According to vdW-DF-cx, the Bi₅InMg₆ (010) surface (P1̄, No. 2) (13.1 Å film) (remark: doubtful: it includes the strain energy of another functional's geometry) has a surface energy of 0.55 J/m2.
According to HSE06, a Ge_Si× center in C₂GeSiTa₄ (P6̄m2, No. 187) (32-atom cell) has a density of states N(E) averaged over approximately EF ± 0.4 eV of 0.269 states/eV per atom.
At the PET-MAD-S 1.6 (machine-learned potential) level, Y2Ir3Ga (P63/mmc) shows a c44 of 44.42 GPa, a Poisson's ratio νH in the Hill approximation of 0.313, a longitudinal wave speed cL in a polycrystal of 4.394 km/s, a polycrystalline transverse sound velocity of 2.291 km/s and a Debye characteristic temperature from elastic data of 292.1 K.
At the LDA level, a Sn_Pd center in PdSiZr (Pnma, No. 62) (1 in 8) (remark: doubtful: it includes the strain energy of another functional's geometry) shows a substitution energy of 2.56 eV.
According to r2SCAN, Sr5Au2O8 (I4/mmm) has an atomic volume of 15.1 Å3/atom. In experiments on Sr5Au2O8 (F222), the volume is 14.97 Å³/atom (diffraction).
According to r2SCAN, the Au₆MgPd (100) surface (I4/mmm, No. 139) (10.0 Å film) has an average distance from each atom to its closest neighbor of 2.809 Å, a distance between the top and bottom atomic planes of the slab of 8.044 Å and a minimum interatomic distance of 2.750 Å.
At the BEEF-vdW level, Ag₄Se₅Sn (I4/m, No. 87) shows a density of states N(E) averaged over approximately EF ± 0.2 eV of 0.395 states/eV per atom.
At the r2SCAN+D3(BJ)-ATM level, GeInZr₄ (P4/mcc, No. 124) shows a density of states N(E) averaged over approximately EF ± 0.4 eV of 0.827 states/eV per atom.